Benchmark for Rb2SbCl3F2 (P-1)

Volume: calculated: r2SCAN+rVV10 25.41 Å³/atom | expt.: 26.12 Å³/atom (diffraction)